First-principles data

## HgMn5Se2Te4 (P3m1)
DFT-LDA results
remark: doubtful
DOS near EF (about ±0.4 eV): 0.336 states/eV per atom
spin polarization around the Fermi energy: -30.37 %

## V₄FeSiC₂ (I4/mcm)
DFT (PBE) results
net spin moment: 0.28 μB per atom

## In₄GaBN₆ (Cm)
PET-MAD-S 1.6 (machine-learned potential) results
bulk modulus B0: 176 GPa

## wurtzite indium(III) phosphide
DFT (PBE) results
lattice constant a: 4.207 angstrom
lattice parameter c: 6.901 angstrom
D_calc: 4.578 g/cm³
mean distance to the closest neighbouring atom: 2.578 angstrom
minimum pair distance r_min around In sites: 2.578 angstrom
lab value: InP (F-43m): density = 4.787 g/cm³ (300 K); InP (P63mc): a = 4.142, c = 6.801 Å (nanostructure, X-ray diffraction)

## CoPt₃Cu₃ (Imm2)
DFT (PBEsol) results
lattice constant a: 2.664 angstrom
length of lattice vector b: 3.683 angstrom
lattice parameter c: 18.61 angstrom
D_calc: 15.18 g/cm³
mean distance to the closest neighbouring atom: 2.500 angstrom
minimum first-shell coordination distance d_min of Co: 2.470 angstrom

## tin(II) sulfide (SnS) (P-6m2)
DFT (PBEsol) results
Debye temperature derived from elastic moduli: 196.0 K
lab value: SnS (Pnma): Debye temperature = 190 K (effective lattice temperature seen by Sn, high-temperature region, 119Sn Mössbauer recoil-free fraction)

## PbRu₃O₈ (Cmmm), -1% biaxial strain in the (001) plane
DFT (PBE) results
lattice constant a: 6.490 angstrom
length of lattice vector b: 6.601 angstrom
lattice parameter c: 6.451 angstrom
D_calc: 7.671 g/cm³
mean distance to the closest neighbouring atom: 1.976 angstrom
minimum first-shell coordination distance d_min of Ru: 1.924 angstrom

## TaMoS₄, nanosheet
DFT (PBEsol) results
vacuum work function: 5.99 eV

## ZnS, sheet
hybrid DFT (HSE06) results
electron affinity χ: 2.93 eV

## RuPtIr4Si6 (I-42m)
DFT-LDA results
average volume per atom: 15.4 Å³/atom

## CaMgAsI (Pmm2)
PBE+D3 results
average volume per atom: 35.8 Å³/atom

## W₃Ti₄MoSi₈ (Pm), +1.6% biaxial strain in the (010) plane
SevenNet-l3i5 (machine-learned potential) results
average volume per atom: 14.7 Å³/atom

## Ga₂NP (P3m1), -1.2% uniaxial strain along [0001]
DFT (PBEsol) results
DOS near EF (about ±0.2 eV): 0.081 states/eV per atom
ΔE vs. the undeformed cell: 1.558 meV per atom
axial stress under uniaxial loading (tensile positive): -2.705 GPa

## NaLiNb₂O₆ (R3), -0.75% biaxial strain in the (11-20) plane
DFT (PBEsol) results
average volume per atom: 11.2 Å³/atom

## WSSe, nanosheet
WC results
electron affinity χ: 3.76 eV

## lanthanum cobalt oxide (LaCoO₃) (Imma), -3% biaxial strain in the (010) plane
DFT (PBEsol) results
DOS near EF (about ±0.2 eV): 0.614 states/eV per atom
spin polarization around the Fermi energy: -51.26 %
maximum site-projected spin moment: 0.905 μ_B
ΔE vs. the undeformed cell: 19.38 meV per atom
direction-averaged in-plane stress σip (positive for tension): -9.760 GPa

## ZrTa₆C₇ (R-3m)
DFT (PBEsol) results
lattice constant a: 3.160 angstrom
lattice parameter c: 54.22 angstrom
D_calc: 13.40 g/cm³
mean distance to the closest neighbouring atom: 2.227 angstrom
minimum first-shell coordination distance d_min of Ta: 2.214 angstrom
largest Ta–ligand distance in the first coordination shell: 2.229 angstrom

## B4N3As (P-6m2)
DFT-LDA results
heat of formation: 0.07 eV per atom

## MgZn₅S₆ (Pmm2)
DFT (PBEsol) results
average volume per atom: 19.8 Å³/atom

## W₃Mo (P2/m), -2.4% biaxial strain in the (100) plane
DFT (PBE) results
average volume per atom: 15.6 Å³/atom

## BST50 (BaSrTi₂O₆) (Pmm2), +1.6% uniaxial strain along [001]
DFT (r2SCAN) results
average volume per atom: 12.6 Å³/atom

## Zr₄CN₃ (Pm-3m), -3% biaxial strain in the (001) plane
DFT (PBEsol) results
average volume per atom: 11.5 Å³/atom

## Sn₂Pb₂S₃Te, nanosheet
rev-vdW-DF2 results
mean distance to the closest neighbouring atom: 2.721 angstrom
z_max − z_min of the atomic positions: 8.675 angstrom
lattice constant a: 4.252 angstrom
length of lattice vector b: 4.422 angstrom
avg. 1NN shell distance (Pb site): 2.822 angstrom

## MoSiC₂ (P6₃mc), at 5 GPa
DFT (PBEsol) results
average volume per atom: 11.2 Å³/atom

## CdSnGe₂O₇ (C2)
DFT (r2SCAN) results
average volume per atom: 13.0 Å³/atom

## B-Ta2O5 (C2/c)
HSE06@PBE results
calculated electronic band gap: 4.97 eV
lab value: Ta2O5 (Amm2): band gap = 4.0 eV (powder, diffuse reflectance)

## Tl3ScF6 (Fm-3m)
DFT (PBE) results
heat of formation: -2.62 eV per atom

## CaMnSO₂ (P4/mmm), at 6 GPa
DFT-LDA results
average volume per atom: 12.2 Å³/atom

## GeSSe (C2)
DFT-LDA results
calculated electronic band gap: 0.00 eV

## BiSbTe3, sheet
DFT-LDA results
average in-plane Young's modulus Y2D: 60.00 N/m

## Ta₃Co₈Al (C2/m), at 1.5 GPa
DFT (PBE) results
lattice constant a: 8.791 angstrom
length of lattice vector b: 5.332 angstrom
lattice parameter c: 6.776 angstrom
D_calc: 11.78 g/cm³
mean distance to the closest neighbouring atom: 2.476 angstrom
minimum first-shell coordination distance d_min of Ta: 2.511 angstrom

## LiRuCd₂ (Fm-3m), on the lattice of LiRuIn2
PET-OMat-S (machine-learned potential) results
Hill shear modulus: 29.80 GPa
isotropic Young's modulus in the Voigt–Reuss–Hill (VRH) scheme: 79.57 GPa
single-crystal elastic constant C11: 96.08 GPa
single-crystal elastic constant C12: 72.73 GPa
single-crystal elastic constant C44: 54.70 GPa
Voigt-Reuss-Hill Poisson ratio ν_VRH: 0.335